formula, space group, case, theory, remark, result, experimental value
SnPb7S6Se2, P-1, -, HISS, -, calculated widest gap in the density of states around EF 0.810 eV; calculated HOMO-LUMO gap 0.810 eV, -
LiScRhSb, F-43m, "neutral Sb vacancy, 64-atom cell", LDA, "doubtful: the moment doesn't fit the electron count, so bands are partly filled on this k-mesh", calculated widest gap in the density of states around EF 0.795 eV; calculated HOMO-LUMO gap 0.000 eV, -
SnMgRbCs, Amm2, -, HSE06, -, calculated widest gap in the density of states around EF 0.470 eV; calculated HOMO-LUMO gap 0.470 eV, -
chalcopyrite CdSnAs2, I-42d, "In substituting for Sn, 1 in 8", HSE06, -, calculated widest gap in the density of states around EF 0.206 eV; calculated HOMO-LUMO gap 0.000 eV, "undoped CdSnAs2 (chalcopyrite, I-42d): band gap 0.26 eV (298 K)"
GaIn2N3, P31m, "neutral missing Ga atom, supercell size: 36 atoms", HSE06, -, calculated widest gap in the density of states around EF 0.799 eV; calculated HOMO-LUMO gap 0.799 eV; net magnetic moment of the simulation cell (spin only) 3 Bohr magnetons; largest local magnetic moment (spin contribution) 0.582 Bohr magnetons, -
InS, Pnnm, "Ga-for-In substitution, substituted fraction x = 1/16", HSE06, -, calculated widest gap in the density of states around EF 2.301 eV; calculated HOMO-LUMO gap 2.301 eV, "undoped InS (Pnnm): band gap 1.9 eV (single crystal, 300 K, optical measurements)"
ZnMgSi2P4, I-4, "Be-for-Mg substitution, substituted fraction x = 1/5", HSE06, -, calculated widest gap in the density of states around EF 2.022 eV; calculated HOMO-LUMO gap 2.022 eV, -
high-temperature tetragonal NbPO5, -, "Sn-for-Nb substitution, substituted fraction x = 1/4", DSH, doubtful, calculated widest gap in the density of states around EF 3.548 eV, -
Y6ScGaN8, R-3m, "neutral H interstitial, 48-atom cell", r2SCAN, -, calculated widest gap in the density of states around EF 0.799 eV; calculated HOMO-LUMO gap 0.000 eV, -
celestine (SrSO4), -, -, HSE06, -, calculated widest gap in the density of states around EF 8.027 eV; calculated HOMO-LUMO gap 8.027 eV, -
AgAs2, P21/c, "Au-for-Ag substitution, substituted fraction x = 1/8", r2SCAN-L, -, calculated widest gap in the density of states around EF 0.379 eV; calculated HOMO-LUMO gap 0.379 eV, -
Rb2PoBr6, I4/m, "Se-for-Br substitution (3-fold site), substituted fraction x = 1/24", HSE06, -, calculated widest gap in the density of states around EF 1.738 eV; calculated HOMO-LUMO gap 1.738 eV; net magnetic moment of the simulation cell (spin only) 1 Bohr magnetons; largest local magnetic moment (spin contribution) 0.679 Bohr magnetons, -